## ZrSnS4 [I-4]
MACE-MPA-0 (machine-learned potential) results
remark: doubtful: it relaxed to a cell whose proportions differ from the given one's by over 8%
shear modulus (Hill average): 3.07 GPa
Young's modulus (Hill average): 7.73 GPa
elastic constant C11: 10.84 GPa
elastic constant C12: -2.10 GPa
elastic constant C13: 6.86 GPa
elastic constant C33: 18.05 GPa

## ordered SnS1.25Se0.75 [Cm, no. 8]
DFT (PBEsol) results
hole mass (harmonic mean over directions): 0.919 m_e

## hafnium molybdenum rhenium sulfide (HfMo2ReS8) [P3m1, no. 156], under uniaxial strain of -3% in the [0001] direction
PBE+D3(BJ) results
net moment: 0.04 μB per atom

## rock-salt GeC [Fm-3m]
GFN1-xTB (tight binding) results
shear modulus (Hill average): 112.5 GPa
Young's modulus (Hill average): 276.3 GPa
elastic constant C11: 309.1 GPa
elastic constant C12: 98.94 GPa
elastic constant C44: 117.8 GPa
Poisson's ratio (Hill average): 0.228

## rhombohedral FeBiO3 [R3c, no. 161], (0001) biaxial strain, ε = +1%
DFT (PBE) results
largest spin moment on one atom: 3.710 μB
energy relative to the unstrained cell: 1.941 meV/atom
mean in-plane stress, positive in tension: 2.677 GPa
lab value: unstrained FeBiO3 (rhombohedrally distorted perovskite, R3c): ordered moment 4.11 μB (single crystal, for Fe)

## ZnMgSi2O6 [R3, no. 146]
revPBE results
mean electron mass: 0.36 electron masses

## indium gallium aluminum oxide (In2GaAlO6) [P-6m2, no. 187]
HSE06@PBE results
theoretical band gap: 3.47 eV

## ordered Al0.5Ga1.5O3 [R3, no. 146], (0001) biaxial strain, ε = +1%
PET-OMAD-S (machine-learned potential) results
energy relative to the unstrained cell: 2.720 meV/atom
mean in-plane stress, positive in tension: 4.469 GPa